Simulation summary

Task: estimate the r²SCAN+rVV10 result for SrNi7C32O32 (R3).
Answer: ρ 1.95 g/cm^3, energy relative to competing phases 496 meV per atom and atomisation energy per atom 5.81 eV per atom

Task: estimate the the study of a defect (r²SCAN, against HSE06's band edges) result for interstitial Ni in Zn2TaN3 (Cmc21).
Answer: ΔHf of the defect at EF = E_VBM + Eg/2 in its most favorable growth limit 3.34 eV and formation energy of the interstitial with the Fermi level at midgap, referenced to the pure element 2.24 eV

Task: estimate the r2SCAN meta-GGA result for ZrRhZn (Cmcm).
Answer: ρ 8.55 g/cm^3, energy relative to competing phases -41 meV per atom, atomisation energy per atom 4.92 eV per atom and electronic DOS g(EF) 0.47 per eV per atom

Task: estimate the r²SCAN+D4 result for Ta2NbS6 (C2/m).
Answer: ρ 5.88 g/cm^3, energy relative to competing phases 22 meV per atom and electronic DOS g(EF) 0.35 per eV per atom

Q: What does r2SCAN meta-GGA give for the (116) surface of Pd4Cu3Si (I4/mmm)?
A: The electron work function is 4.75 eV.

Task: estimate the r2SCAN meta-GGA result for RbNbOI4 (C2).
Answer: atomic volume 36.4 Å³/atom

Task: estimate the r²SCAN+rVV10 result for CuTa2Te4 (Pm) (remark: with most of the surface rearranged).
Answer: elongation of the equilibrium crystal shape 1.03, particle flatness (Wulff model) 1.281, relative area of the most exposed facet family in the Wulff construction 38 %, surface energy weighted by Wulff facet area fractions 0.53 J/m2, energy of formation of a 5 nm nanocrystal -0.231 eV per atom and sphericity (Wulff construction) 0.87

Task: estimate the the study of a defect (r²SCAN, against HSE06's band edges) result for a hydrogen interstitial (H_{i}) in ilmenite-type zinc metatitanate (R-3).
Answer: ΔHf of the defect at EF = E_VBM + Eg/2 in its most favorable growth limit 0.44 eV

Task: estimate the r2SCAN meta-GGA result for AgHgO2 (P-1).
Answer: formation enthalpy -0.27 eV per atom

Task: estimate the HSE06 hybrid DFT result for FeSi-type OsSi (P213).
Answer: calculated minimum direct band gap 1.20 eV and calculated energy gap including spin-orbit interaction 0.76 eV
When it is measured, the band gap is 0.34 eV (cubic FeSi type, 300 K) and the band gap is 0.34 eV (cubic).

Task: estimate the HSE06+D3 result for MgSb4Te7 (P-3m1) (remark: relaxed again to a c axis 6% shorter than its try's).
Answer: HSE06 bulk modulus 46 GPa, modulus of rigidity from HSE06 28 GPa and elastic modulus E at the HSE06 level 70 GPa

Q: What does B3LYP give for Mg26SnSe27 (Fm-3m)?
A: The formation enthalpy is -1.41 eV per atom.

Q: What does G0W0 from r²SCAN give for DyAsO4 (I41/amd) (start: r²SCAN) (remark: 4f levels left out)?
A: The minimum direct band gap Eg (G0W0 on r2SCAN) is 7.16 eV and the minimum direct gap minus fundamental gap from G0W0 on top of r2SCAN is 0.00 eV.

Task: estimate the r2SCAN meta-GGA result for a neutral copper-site vacancy (V_{Cu}) in Cu4P3Se4 (P-1).
Answer: change in net magnetic moment per vacancy 0.00 μ_B

Q: What does HSE06 hybrid DFT give for CsSm2CuSe4 (Cmcm) (remark: 4f levels left out)?
A: The calculated minimum direct band gap is 1.80 eV and the calculated energy gap including spin-orbit interaction is 1.65 eV.

Task: estimate the HSE06 hybrid DFT result for CaIn2O4 (Pnma).
Answer: calculated VBM–CBM gap 3.53 eV
When it is measured, the band gap is 3.88 eV (orthorhombic, powder, diffuse reflectance).

Q: What does G0W0 with spin-orbit coupling give for BaLa2O4 (Fd-3m)?
A: The calculated VBM–CBM gap is 5.22 eV.

Q: What does r²SCAN+rVV10 give for Lu4AsS3 (I4/mmm)?
A: The bulk modulus is 106 GPa.

Q: What does the study of adsorption in HSE06 (starting from r²SCAN's structures) give for a (0001)-oriented surface of KPd2Sn (R-3m)?
A: The ΔE_H* (HSE06) is 0.04 eV, the HSE06 adsorption energy of CO is -0.919 eV and the HSE06 adsorption energy of H relative to that of CO is 0.96 eV.

Task: estimate the r2SCAN meta-GGA result for a (121)-oriented surface of FeNi4 (I4/m).
Answer: surface energy 2.15 J/m2

Q: What does r2SCAN meta-GGA give for a (210)-oriented surface of Ti2CrRh (P4/mmm)?
A: The surface energy is 2.50 J/m2.

Q: What does r2SCAN meta-GGA give for ScWO4 (P-1)?
A: The magnetic moment is 0.00 μB per atom.

Task: estimate the r2SCAN meta-GGA result for Ag2BeSnSe4 (I-42m).
Answer: magnetic moment 0.00 μB per atom

Q: What does PBE0 give for BaSrZrSnO6 (F-43m)?
A: The magnetic moment is 0.00 μB per atom.

Q: What does r2SCAN meta-GGA give for La2MgNiO6 (R-3)?
A: The atomic volume is 11.4 Å³/atom.

Q: What does r²SCAN+rVV10 give for BaCu2GeSe4 (P3121)?
A: The bulk modulus is 54 GPa.

Task: estimate the r²SCAN+U result for Ba24RhV7O40 (I-4m2).
Answer: maximum magnetic moment on an individual atom 1.88 μ_B and magnetisation μ0M 0.09 T

Task: estimate the HSE06 hybrid DFT result for Ba3Hf2Se7 (I4/mmm).
Answer: calculated minimum direct band gap 1.38 eV and calculated energy gap including spin-orbit interaction 0.98 eV

Task: estimate the the Bethe-Salpeter equation (on r²SCAN's bands) result for BaSn(AsO4)2 (C2/m).
Answer: lowest singlet exciton binding energy from the Bethe–Salpeter equation 0.778 eV, E(first bright exciton) − E(S1) 0.000 meV, E(first non-dark singlet) − E(S1) 0.000 meV, total oscillator strength f_tot of the first bright exciton 0.34 per nm³, first bright exciton's oscillator strength in its most strongly absorbed polarisation 1.0 per nm³ and singlet–triplet exchange splitting of the lowest exciton 224.1 meV

Task: estimate the r²SCAN+rVV10 result for Ca2PbI6 (R-3m).
Answer: G 7 GPa and E 19 GPa

Task: estimate the r2SCAN meta-GGA result for a cobalt interstitial (Co_{i}) in Zr2TaC3 (I4/mmm).
Answer: Eb of one added Co atom -3.76 eV, change in cell volume induced by one extra cobalt atom 16.3 Å3 and total magnetic moment of the cell with one extra Co atom relative to the pristine cell 0.00 μ_B

Task: estimate the r2SCAN meta-GGA result for Y7Zr8IrN16 (P-1).
Answer: atomic volume 13.0 Å³/atom